Q: What does rev-vdW-DF2 give for B7 N8 Sc1 (space group Amm2, #38)?
A: The formation energy from the elements is -1.0 eV/atom.

Task: estimate the DFT (r2SCAN) result for Pb1 Ru1 Se4 (space group Cmmm, #65) (remark: doubtful: it includes the strain energy of another functional's geometry).
Answer: formation energy from the elements 0.0 eV/atom

Task: estimate the DFT (PBEsol) result for Ir1 Nb3 (space group Pm$\bar{3}$n, #223).
Answer: formation energy from the elements -0.4 eV/atom

Q: What does DFT-LDA give for Bi1 Ge2 In1 S5 (space group P3m1, #156) (remark: doubtful: it includes the strain energy of another functional's geometry)?
A: The formation energy from the elements is -0.4 eV/atom.

Task: estimate the DFT (PBE) result for Ba1 Hf1 O6 Pb1 Zr1 (space group I$\bar{4}$, #82) (remark: doubtful: it includes the strain energy of another functional's geometry).
Answer: formation energy from the elements -2.9 eV/atom

Task: estimate the SevenNet-0 (machine-learned potential) result for Hf2 N2 S1 (space group P$\bar{3}$m1, #164).
Answer: formation energy from the elements -1.8 eV/atom

Task: estimate the PET-OMat-S (machine-learned potential) result for I3 Na1 Pb1 (space group Pm$\bar{3}$m, #221).
Answer: formation energy from the elements -0.8 eV/atom

Task: estimate the DFT (r2SCAN) result for C4 Hf5 Ta1 (space group P$\bar{3}$m1, #164) (remark: doubtful: it includes the strain energy of another functional's geometry).
Answer: formation energy from the elements -0.8 eV/atom

Q: What does DFT (PBE) give for Bi2 La1 O6 Sc1 (space group R3, #146)?
A: The formation energy from the elements is -2.3 eV/atom.

Q: What does SevenNet-0 (machine-learned potential) give for Ge1 Hf1 O7 Y2 (space group Cm, #8)?
A: The formation energy from the elements is -3.1 eV/atom.

Q: What does DFT (PBE) give for Hf2 O8 Ta1 V1 (space group P2/m, #10)?
A: The formation energy from the elements is -3.0 eV/atom.

Task: estimate the MACE-MPA-0 (machine-learned potential) result for Cd1 Mg1 Se6 Zn4 (space group C2, #5).
Answer: formation energy from the elements -0.8 eV/atom

Task: estimate the DFT (PBEsol) result for Ge1 Hf2 O6 (space group P$\bar{3}$m1, #164).
Answer: formation energy from the elements -2.7 eV/atom

Task: estimate the MACE-MPA-0 (machine-learned potential) result for ordered Mg$_{0.25}$Zn$_{0.75}$O (space group Pmm2, #25).
Answer: formation energy from the elements -1.9 eV/atom

Task: estimate the PET-OMat-S (machine-learned potential) result for GdRu2Pb2 (space group I4/mmm).
Answer: formation energy from the elements 0.2 eV/atom

Task: estimate the DFT (PBEsol) result for Cu1 Pb1 S2 (space group P4/mmm, #123).
Answer: formation energy from the elements -0.1 eV/atom

Q: What does PET-OMat-S (machine-learned potential) give for ZrPb4Ge5 (space group I-4)?
A: The formation energy from the elements is 0.3 eV/atom.

Task: estimate the DFT-LDA result for C3 Hf1 Ta2 (space group I4/mmm, #139) (remark: doubtful: it includes the strain energy of another functional's geometry).
Answer: formation energy from the elements -0.8 eV/atom

Task: estimate the DFT (r2SCAN) result for O6 Pb2 Sn1 Zr1 (space group P4/mmm, #123).
Answer: formation energy from the elements -2.2 eV/atom

Q: What does PET-OMAD-S (machine-learned potential) give for Mo1 N2 Nb1 (space group P$\bar{3}$m1, #164)?
A: The formation energy from the elements is -0.9 eV/atom.

Q: What does PET-OMat-S (machine-learned potential) give for Co1 Ge1 Pd5 Si2 (space group Amm2, #38)?
A: The formation energy from the elements is -0.6 eV/atom.

Task: estimate the TPSS result for Pt6SiGe2 (space group P-6) (remark: doubtful: it includes the strain energy of another functional's geometry).
Answer: formation energy from the elements -0.5 eV/atom

Q: What does DFT (PBE) give for Hf1 N2 V1 (space group P4/mmm, #123) (remark: not the ground state)?
A: The formation energy from the elements is -1.3 eV/atom.

Q: What does RPBE give for filled skutterudite LaFe$_{4}$P$_{12}$ (remark: doubtful: it includes the strain energy of another functional's geometry)?
A: The formation energy from the elements is -0.5 eV/atom.

Task: estimate the DFT (r2SCAN) result for Ag1 Bi1 Cl6 Cs1 Rb1 (space group F$\bar{4}$3m, #216).
Answer: formation energy from the elements -1.5 eV/atom

Task: estimate the DFT-LDA result for Al2 As3 Ga3 P2 (space group R3m, #160).
Answer: formation energy from the elements -0.4 eV/atom

Q: What does DFT (PBEsol) give for As1 N1 Sn1 Zn1 (space group R3m, #160)?
A: The formation energy from the elements is 0.1 eV/atom.

Q: What does DFT (PBE) give for ordered NiGe$_{0.25}$Si$_{0.75}$ (space group R3, #146)?
A: The formation energy from the elements is -0.3 eV/atom.

Q: What does DFT-LDA give for ordered Al$_{0.25}$In$_{0.75}$N (space group P$\bar{4}$3m, #215) (remark: doubtful: it includes the strain energy of another functional's geometry)?
A: The formation energy from the elements is -0.5 eV/atom.

Task: estimate the MACE-MPA-0 (machine-learned potential) result for RbCeOSe (space group Pmm2).
Answer: formation energy from the elements -2.0 eV/atom

Task: estimate the DFT (PBEsol) result for delta-NbNi$_{3}$.
Answer: formation energy from the elements -0.3 eV/atom
In experiments on it, the formation enthalpy is -130 kJ/mol (give or take 0.049, by calorimetry).

Q: What does r2SCAN+rVV10 give for carborundum (SiC) (space group P3m1, #156) (remark: doubtful: it includes the strain energy of another functional's geometry)?
A: The formation energy from the elements is 0.5 eV/atom.
Measurements on SiC (cubic, beta, F-43m) find a formation enthalpy of -0.338 eV/atom (298.15 K).